Formula & Symmetry & Case & Theory & Remark & Net moment [μB per atom] & measured \\
\hline
tetragonal intermetallic Mn$_2$Au & I4/mmm & - & DFT (PBEsol) & not the ground state & 2.25 & - \\
yttrium vanadium sulfide (YVS$_6$) & - & free-standing 2D crystal, +4.8% biaxial strain in its plane & DFT (PBEsol) & - & 0.07 & - \\
MgCo6Ga6 & P6/mmm & - & DFT (PBE) & doubtful & 0.27 & - \\
orthorhombic intermetallic FePtPdNi & Pmmm & - & DFT (PBEsol) & - & 1.17 & - \\
L12 Ni3Fe & Pm-3m & +3% biaxial strain in the (001) plane & DFT (PBEsol) & - & 1.18 & unstrained Fe0.25Ni0.75 (Pm-3m): saturation moment per atom 1.22 μB (single crystal, 300 K, atomically ordered, volume magnetization) \\
rhombohedral ruthenium cobalt silicide (RuCo$_3$Si$_4$) & R3 & +2% biaxial strain in the (0001) plane, other dimensions held & DFT (PBEsol) & - & 0.11 & - \\
tetragonal intermetallic NiMn & P4/mmm & - & revPBE & - & 0.00 & - \\
cubic intermetallic GdScFe$_4$ & F$\bar{4}$3m & at 12 GPa & r2SCAN meta-GGA & not the ground state & 2.38 & - \\
FeCoPtNi & Pmmm & - & WC & - & 1.38 & FeCoPtNi (alloy, Fm-3m): saturation moment per atom 1.452 μB (50 K, isothermal magnetization) \\
Pb2TiVO6 & P4/mmm & - & DFT-LDA & - & 0.07 & - \\
Ti3Mn3InSb & Amm2 & - & r2SCAN meta-GGA & doubtful & 0.74 & - \\
L10 NiPt & - & - & DFT (PBE) & doubtful & 0.53 & Ni0.5Pt0.5 (alloy, Fm-3m): saturation moment per atom 0.22 μB (average moment per atom) \\
cubic lutetium vanadium oxide (LuVO$_3$) & Pm$\bar{3}$m & - & DFT (PBEsol) & doubtful & 0.10 & - \\
Zr2VS4Se2 & - & sheet & DFT-LDA & - & 0.12 & - \\
tetragonal SrRuO$_3$ & I4/mcm & - & DFT (PBE) & - & 0.36 & SrRuO3 (perovskite): saturation moment per atom 0.32 μB (approximate, ground state) \\
tetragonal lanthanum gadolinium copper oxide (LaGdCuO$_4$) & I4mm & - & r2SCAN meta-GGA & - & 1.00 & - \\